First-principles data

trigonal InB₅N₃P₃ (P3m1, No. 156) / r2SCAN+D3(BJ) / unit-cell parameter a: 2.815 Å / lattice parameter c: 17.61 Å / density ρ: 4.174 g cm⁻³ / mean nearest-neighbor separation: 1.763 Å
orthorhombic Ni₅AuSn₂ (Amm2, No. 38) / PBEsol / unit-cell parameter a: 4.305 Å / cell parameter along the b axis: 5.481 Å / lattice parameter c: 9.111 Å / density ρ: 11.24 g cm⁻³ / mean nearest-neighbor separation: 2.571 Å / shortest Ni–neighbor distance in the first coordination shell: 2.560 Å
MgGeN2 (P3m1) / PBE / unit-cell parameter a: 3.245 Å / lattice parameter c: 5.418 Å / density ρ: 4.201 g cm⁻³ / mean nearest-neighbor separation: 1.898 Å [experimental value: MgGeN2 (Pna21): density 4.41 g/cm³ (X-ray density, X-ray powder diffraction)]
orthorhombic Sr₆Mn₃SnO₁₄ (Amm2, No. 38) / PBE+U / unit-cell parameter a: 5.574 Å / cell parameter along the b axis: 5.574 Å / lattice parameter c: 20.39 Å
vanadium dioxide(R) / PBEsol / unit-cell parameter a: 4.538 Å / lattice parameter c: 2.805 Å / density ρ: 4.769 g cm⁻³ / mean nearest-neighbor separation: 1.905 Å / shortest O–neighbor distance in the first coordination shell: 1.905 Å / distance from O to its farthest first-shell neighbor: 1.919 Å [experimental value: a = 4.53, c = 2.869 Å (rutile, high-temperature tetragonal phase), density 4.65 g/cm³ (tetragonal, theoretical density)]
orthorhombic WMoSe₂Te₂ (Imm2, No. 44), +1% strain applied along the [001] axis / PBE+D3(BJ) / unit-cell parameter a: 3.384 Å / cell parameter along the b axis: 26.70 Å / lattice parameter c: 5.901 Å / density ρ: 8.632 g cm⁻³ / mean nearest-neighbor separation: 2.597 Å / shortest W–neighbor distance in the first coordination shell: 2.543 Å
perovskite barium zirconium sulfide, biaxial ε_∥ = -1.5%, (010) plane / PBEsol / unit-cell parameter a: 6.976 Å / cell parameter along the b axis: 10.05 Å / lattice parameter c: 6.846 Å / density ρ: 4.495 g cm⁻³ / mean nearest-neighbor separation: 2.633 Å / shortest Ba–neighbor distance in the first coordination shell: 3.121 Å [experimental value: BaZrS3 (Pnma): a = 7.06, b = 9.981, c = 7.025 Å (on the paper's own axes)]
tetragonal HfSnO₄ (I4₁/a, No. 88), at a pressure of 12 GPa / r2SCAN / unit-cell parameter a: 4.989 Å / lattice parameter c: 10.28 Å / density ρ: 9.374 g cm⁻³ / mean nearest-neighbor separation: 1.990 Å / shortest Sn–neighbor distance in the first coordination shell: 1.969 Å / distance from Sn to its farthest first-shell neighbor: 1.969 Å
trigonal GaAl₂PAs₂ (P3m1, No. 156), -1% strain applied along the [0001] axis / PBEsol / unit-cell parameter a: 3.972 Å / lattice parameter c: 9.601 Å / density ρ: 3.854 g cm⁻³ / mean nearest-neighbor separation: 2.406 Å / shortest Al–neighbor distance in the first coordination shell: 2.363 Å / distance from Al to its farthest first-shell neighbor: 2.445 Å
CoFe2O4 (Fd-3m), at 5 GPa / PBEsol / unit-cell parameter a: 7.993 Å / density ρ: 6.103 g cm⁻³ / mean nearest-neighbor separation: 1.888 Å [experimental value: CoFe2O4 (Fd-3m) at ambient pressure: a = 8.38 Å; CoFe2O4 (inverse spinel, Fd-3m) at ambient pressure: density 5.29 g/cm³ (298 K, X-ray density)]
orthorhombic Pb₂HfTiO₆ (Pmm2, No. 25), biaxial ε_∥ = -1%, (001) plane / PBEsol / unit-cell parameter a: 3.973 Å / cell parameter along the b axis: 7.851 Å / lattice parameter c: 4.281 Å / density ρ: 9.162 g cm⁻³ / mean nearest-neighbor separation: 2.030 Å / shortest O–neighbor distance in the first coordination shell: 1.760 Å
orthorhombic Ba₃HfTi₂O₉ (Cmmm, No. 65), +1% strain applied along the [100] axis / PBE / unit-cell parameter a: 5.832 Å / cell parameter along the b axis: 17.29 Å / lattice parameter c: 4.098 Å / density ρ: 6.674 g cm⁻³ / mean nearest-neighbor separation: 2.180 Å / shortest Hf–neighbor distance in the first coordination shell: 2.049 Å
monoclinic HZO (Pc, No. 7) / PBEsol / unit-cell parameter a: 5.047 Å / cell parameter along the b axis: 5.027 Å / lattice parameter c: 5.231 Å / density ρ: 8.352 g cm⁻³ / mean nearest-neighbor separation: 2.060 Å / cell angle beta (conventional cell): 90.19 deg
monoclinic NaLiTaNbO₆ (C2, No. 5), biaxial ε_∥ = -1%, (100) plane / PBE / unit-cell parameter a: 5.203 Å / cell parameter along the b axis: 9.646 Å / lattice parameter c: 5.320 Å / density ρ: 5.042 g cm⁻³ / mean nearest-neighbor separation: 2.003 Å / shortest Na–neighbor distance in the first coordination shell: 2.305 Å
Ni3Cu3Sn2 (R3m) / PBE / unit-cell parameter a: 4.263 Å / lattice parameter c: 20.99 Å / density ρ: 9.112 g cm⁻³ / mean nearest-neighbor separation: 2.587 Å
orthorhombic W₃MoTe₈ (Pmm2, No. 25), biaxial ε_∥ = +1.5%, (010) plane / rev-vdW-DF2 / unit-cell parameter a: 3.589 Å / cell parameter along the b axis: 13.99 Å / lattice parameter c: 6.217 Å / density ρ: 8.875 g cm⁻³ / mean nearest-neighbor separation: 2.744 Å / shortest Mo–neighbor distance in the first coordination shell: 2.742 Å